1. Sn2WCrS8 (#25), freestanding sheet, 1 ML: rev-vdW-DF2 (remark: doubtful) electron work function 3.92 eV
2. PbGeO2 (#7): r²SCAN+rVV10 calculated VBM–CBM gap 1.81 eV
3. C54 TiGe2 (Fddd), (100) surface, 6.3 Å film: optB88-vdW density of states N(E) averaged over approximately EF ± 0.2 eV 0.857 states/eV per atom
4. Cs3Rb2Ca2As3 (#44): PBEsol0 calculated VBM–CBM gap 1.21 eV
5. YSc2InN4 (#119), C atom occupying a N lattice site (next to 1 In, 3 Sc and 2 Y), sublattice concentration 1/16: DFT (PBE) ΔE_sub 3.50 eV
6. MoMn (#65): DFT (PBEsol) formation energy from the elements 0.12 eV/atom
7. BaSnS2(0 1 0) surface (#14), d_slab = 18.7 Å: HSE06@PBE electron affinity χ 1.78 eV
8. cerium hexaboride(1 1 1) surface (#221), d_slab = 7.1 Å: DFT (PBEsol) mean nearest-neighbor separation 1.798 Å, film thickness measured between the outermost atomic centers 5.496 Å, smallest interatomic separation 1.613 Å
9. rock-salt titanium(III) nitride(0 0 1) surface (#225), d_slab = 12.6 Å: WC density of states N(E) averaged over approximately EF ± 0.2 eV 0.351 states/eV per atom
10. 3R-moly disulfide (#160), freestanding sheet, 2-layer slab: PBE+D3(BJ) (remark: doubtful) average electron effective mass 0.77 m₀
11. ordered MgSe0.25Te0.75 (#115), P atom occupying a Se lattice site, sublattice concentration 1/4: LAK (remark: doubtful: it includes the strain energy of another functional's geometry) ΔE_sub 2.73 eV
12. Sc2PBr3 (P4/mmm): DFT (PBE) density of states N(E) averaged over approximately EF ± 0.4 eV 0.327 states/eV per atom
13. Al6PAs5 (#6), Zn atom occupying an Al lattice site (site 5 of 6), sublattice concentration 1/12: DFT (PBEsol) calculated maximum gap around the Fermi energy 1.151 eV, calculated highest occupied to lowest unoccupied eigenvalue gap 0.000 eV
14. sodium cuprate(III) (#63), neutral vacancy on the O sublattice, relative to the pure elements, supercell of 32 atoms: SevenNet-0 (machine-learned potential) E_f 1.93 eV
15. Ga12Te9Se2S (P31m): PBE+D3(BJ) atomic volume 28.4 A^3/atom
16. rhombohedral germanium(II) selenide(11-20) surface, d_slab = 7.8 Å: HSE06@PBE calculated Eg^dir 1.225 eV; vs experimental value: bulk GeSe (Pnma): smallest direct gap 1.15 eV (single crystal, room-temperature absorption)